Q: What does DFT-LDA give for anatase (titania)?
A: The a-axis length is 3.747 Å, the lattice parameter c is 9.466 Å, the density ρ is 3.991 g/cm³, the average nearest-neighbor distance is 1.915 Å and the separation of the closest pair of atoms is 1.915 Å.
When it is measured, a = 3.78, c = 9.51 Å (anatase, 300 K) and the density is 3.84 g/cm³ (anatase).

Task: estimate the DFT (PBEsol) result for HfO4V in P2_1, #4.
Answer: a-axis length 4.879 Å, cell length b 5.018 Å, lattice parameter c 5.039 Å, density ρ 8.007 g/cm³, average nearest-neighbor distance 1.973 Å and β (conventional cell) 99.44 °

Q: What does DFT (PBEsol) give for Al4CuRu in P4/mmm, #123?
A: The a-axis length is 4.267 Å and the lattice parameter c is 5.396 Å.

Task: estimate the r2SCAN meta-GGA result for Cl on the O site (ClO) (2-fold site) in monoclinic zinc tungsten oxide (site fraction 1/16).
Answer: a-axis length 4.766 Å, cell length b 5.931 Å, lattice parameter c 4.982 Å, average distance from the dopant site to its nearest neighbor 2.280 Å and change in average atomic volume 6.832 %